compound & space group & case & functional & remark & result & experiment \\
\hline
GaS$_{3}$Sb$_{3}$Se$_{3}$ & R3, no. 146 & using the In$_{3}$GaS$_{3}$Se$_{3}$ cell parameters & r²SCAN & - & lowest optical phonon at the zone centre (negative if imaginary) 39.78 cm⁻¹ & - \\
Ca$_{3}$GaZn$_{2}$ & P4/mmm, no. 123 & +0.5% equibiaxial strain in (100) & PET-OMAD-S (machine-learned potential) & - & lowest optical phonon at the zone centre (negative if imaginary) 83.24 cm⁻¹ & - \\
CsNaS & P-6m2, no. 187 & - & vdW-DF3-opt1 & - & elastic Debye temperature 191.6 K & - \\
In5AlN4As2 & P3m1 & - & WC & doubtful: it includes the strain energy of another functional's geometry & formation energy -0.1 eV per atom & - \\
Be$_{2}$Bi$_{3}$SbSi$_{2}$ & C2, no. 5 & - & GGA-PBEsol & without LO-TO splitting & highest zone-center phonon 488 cm⁻¹ & - \\
H$_{3}$LiMg & R3c, no. 161 & - & r²SCAN & - & lowest optical phonon at the zone centre (negative if imaginary) 202.9 cm⁻¹; mean electronic relative permittivity 3.605; long-wavelength refractive index (mean over directions) 1.899; birefringence (extraordinary less ordinary index) 0.011 & - \\
PoGa2S4 & I4/m & - & optB88-vdW & - & hole mass (harmonic mean over directions) 0.777 m_e; shear modulus (Hill average) 21.37 GPa; Young's modulus (Hill average) 50.94 GPa; elastic constant C11 57.04 GPa; elastic constant C12 -1.39 GPa; elastic constant C13 14.16 GPa & - \\
Hg$_{2}$SSe$_{4}$TeZn$_{4}$ & C2, no. 5 & shear strain of +3.6% between the [100] and [010] directions & PBEsol+D3(BJ) & - & calculated band gap 0.2 eV & - \\
Ga$_{4}$S$_{2}$SeTe & R3m, no. 160 & - & HSE06+D3(BJ) & without LO-TO splitting & highest zone-center phonon 338 cm⁻¹ & - \\
Cu2ZnI4 & I-42m & -1% uniaxial strain along [100] & GW (G0W0 from r2SCAN) & - & calculated smallest direct gap 2.862 eV & Cu2ZnI4 (I-42m): band gap 3.1 eV (film, optical absorption) \\
LuMn$_{2}$Sb$_{2}$ & P-3m1, no. 164 & - & r²SCAN & - & magnetic moment 0.0 μB per atom & - \\
BaS$_{3}$ & Aea2, no. 41 & uniaxial [010] strain of -1.2% & r²SCAN & - & static dielectric constant 10 & - \\